First-principles data

## Nb3Se (space group Pm-3n)
MS-B86bl results
electronic DOS in a window of about ±0.2 eV centered on the Fermi energy: 0.540 states/eV per atom

## AuNi6Ir (space group P4/mmm)
HSE12 results
electronic DOS in a window of about ±0.2 eV centered on the Fermi energy: 0.278 states/eV per atom
DOS spin polarization near E_F: -34.86 %
max. atomic spin moment m_s: 1.097 μ_B

## InCr6P (space group Pm-3), on the lattice of Cr6AlP
hybrid DFT (HSE06) results
electronic DOS in a window of about ±0.2 eV centered on the Fermi energy: 0.517 states/eV per atom
modulus of rigidity (Hill average): 137.9 GPa
Young's modulus (Voigt–Reuss–Hill average): 361.2 GPa
elastic stiffness coefficient c11: 515.8 GPa
elastic stiffness coefficient c12: 215.7 GPa
elastic stiffness coefficient c44: 130.4 GPa

## Ni2YC2 (space group Fddd)
DFT (LDA) results
electronic DOS in a window of about ±0.2 eV centered on the Fermi energy: 0.481 states/eV per atom

## IrCo2TiSi5 (space group P3m1)
rSCAN results
electronic DOS in a window of about ±0.2 eV centered on the Fermi energy: 0.489 states/eV per atom

## Au2PbGa2 (space group P63/mmc)
PBEsol+SOC results
remark: doubtful
electronic DOS in a window of about ±0.2 eV centered on the Fermi energy: 0.365 states/eV per atom

## Cd4Au5 (space group I4/mmm)
r²SCAN+rVV10 results
electronic DOS in a window of about ±0.2 eV centered on the Fermi energy: 0.283 states/eV per atom

## CoPtGa8 (space group Cmmm), on the lattice of CoPtSn8
DFT (r2SCAN) results
electronic DOS in a window of about ±0.2 eV centered on the Fermi energy: 0.591 states/eV per atom

## Al4Ag5 (space group P-1)
DFT (r2SCAN) results
electronic DOS in a window of about ±0.2 eV centered on the Fermi energy: 0.199 states/eV per atom

## Mn2CaSb2 (space group P-3m1), +2% biaxial strain in the (0001) plane
LDA (VWN) results
remark: not the ground state
electronic DOS in a window of about ±0.2 eV centered on the Fermi energy: 1.173 states/eV per atom
DOS spin polarization near E_F: -43.60 %
max. atomic spin moment m_s: 2.828 μ_B
measured: unstrained Mn2CaSb2 (trigonal CaAl2Si2-type, P-3m1): ordered moment = 2.8 μB (for Mn, neutron diffraction)

## ScSe3 (space group Cmcm)
r²SCAN+D3(BJ) results
electronic DOS in a window of about ±0.2 eV centered on the Fermi energy: 0.160 states/eV per atom

## Cr4Mo2V3 (space group P-3m1), +4.5% shear strain between [1-100] and [11-20]
vdW-DF2 results
electronic DOS in a window of about ±0.2 eV centered on the Fermi energy: 0.606 states/eV per atom